Computed values

Compound; Symmetry; System; Method; Remark; Result; lab value
calcium peroxide; Cmcm, #63; +3% biaxial strain in the (001) plane; HSE06+BSE; -; binding energy of the lowest direct exciton 2.676 eV; -
Mg2Y6GaSi3; I4mm, #107; -; DFT (r2SCAN); -; volume 23.7 Å³/atom; -
MnCo4Ga3; R-3m, #166; -1.2% biaxial strain in the (0001) plane; DFT-PBEsol; -; calculated band gap 0.00 eV; -
RbScTeSe; P1; -; DFT (LDA); doubtful: it includes the strain energy of another functional's geometry; energy of mixing from RbScTe2 and RbScSe2 in the R-3m structure 16.39 meV/atom; -
LuInSb2O8; Cm, #8; -; DFT (r2SCAN); -; volume 14.5 Å³/atom; -
gamma-GaSe; R3m; -; PBEsol+D3(BJ); -; calculated band gap 0.87 eV; band gap = 2.01 eV (295 K, photoluminescence peak)
RbLiZnS2; C2/c, #15; +1.5% biaxial strain in the (100) plane; HISS; -; calculated band gap 4.20 eV; -
MnP-type palladium monosilicide; -; -3% biaxial strain in the (001) plane; DFT-PBEsol; without LO-TO splitting; highest zone-center phonon 400 cm-1; -
SrCaSc2P2O2; Pm; -; DFT (r2SCAN); doubtful: the cell and its end members may not have kept one structure; energy of mixing from SrScPO and CaScPO in the Pmc21 structure 23.45 meV/atom; -
MgHfPt2; Fm-3m; -; DFT (r2SCAN); -; bulk modulus 173 GPa; -
Ti2NbSi2; P4/mbm, #127; -; WC; without LO-TO splitting; highest zone-center phonon 472 cm-1; -
In3GaAsBi3; R3m; on the lattice of In3GaAsSb3; HISS; -; calculated band gap 0.00 eV; -
Sn2ZrF8; C2/m, #12; -2.4% biaxial strain in the (001) plane; rVV10; -; "energy relative to the unstrained cell 3.558 meV/atom; mean in-plane stress, positive in tension -1.311 GPa"; -
CsYIn2Br5Cl; P1, #1; -; HISS; -; calculated band gap 4.24 eV; -
Ti3Ru; Fm-3m, #225; -; rVV10; doubtful; formation energy -0.28 eV/atom; -
ordered LuCl1.5I1.5; P-6, #174; -; SG4; doubtful; electron effective mass 0.70 m_e; -
Ga4TeSeS2; Cm; +2% biaxial strain in the (100) plane, other dimensions held; HSE06+D3(BJ); -; lowest optical phonon at the zone centre (negative if imaginary) 60.21 cm⁻¹; -
LiSr2CuO4; P4/mmm, #123; -; DFT (r2SCAN); -; formation energy -2.18 eV/atom; -
BeZnSn2Sb3P; P1, #1; -; PET-OMat-S (machine-learned potential); -; "shear modulus (Hill average) 27.91 GPa; Young's modulus (Hill average) 70.04 GPa; Poisson's ratio (Hill average) 0.255; longitudinal speed of sound in a polycrystal 4.029 km/s; transverse speed of sound in a polycrystal 2.311 km/s; elastic Debye temperature 251.3 K"; -
TiRuCoGa; F-43m; at 8 GPa; BEEF-vdW; without LO-TO splitting; highest zone-center phonon 268 cm-1; -
weberite-type La3TaO7; -; -1% uniaxial strain along [010]; DFT-PBEsol; -; "lowest optical phonon at the zone centre (negative if imaginary) 22.41 cm⁻¹; mean electronic relative permittivity 4.932; long-wavelength refractive index (mean over directions) 2.221"; -
BaTiP2; C2/m, #12; -; optB88-vdW; -; volume 23.0 Å³/atom; -
ordered Hf0.5Ti0.5Te2; Imm2, #44; -; WC; doubtful: the cell's symmetry or starting geometry may have kept it from a lower structure; density of states within about 0.4 eV of the Fermi level 0.626 states/eV per atom; -
ordered CdSn0.5Ge0.5P2; I-4, #82; -; optB88-vdW; without LO-TO splitting; highest zone-center phonon 338 cm-1; -
CdPb2S3; Immm, #71; -; DFT-PBEsol; without LO-TO splitting; highest zone-center phonon 235 cm-1; -
Cd2Zn4SeS5; P1, #1; +1% uniaxial strain along [001]; DFT (r2SCAN); -; "energy relative to the unstrained cell 0.524 meV/atom; uniaxial stress, positive in tension 0.771 GPa"; -
8H-ZnS; P63mc; at 12 GPa; r2SCAN+D4; -; volume 17.2 Å³/atom; ZnS (8-layer polytype, P63mc) at ambient pressure: volume = 19.71 Å³/atom (diffraction)
Ba2GaTaO6; P4/mmm, #123; -; DFT (r2SCAN); -; formation energy -3.01 eV/atom; -
Ti10CdIn; C2/m; -3% uniaxial strain along [100]; PET-OMAD-S (machine-learned potential); "doubtful: it relaxed to a cell whose proportions differ from the given one's by over 8%; without LO-TO splitting"; highest zone-center phonon 269 cm-1; -
alpha-N; Pa-3; at 2 GPa; rVV10; doubtful: the result may have an error that comes from the set-up or the analysis; lowest optical phonon at the zone centre (negative if imaginary) 12.60 cm⁻¹; -
ordered Cs1.5K0.5LiP; Pm, #6; -; DSH+SOC; -; calculated smallest direct gap 2.107 eV; -
NaPSe2; R-3m; -; hybrid DFT (HSE06); -; calculated smallest direct gap 1.478 eV; -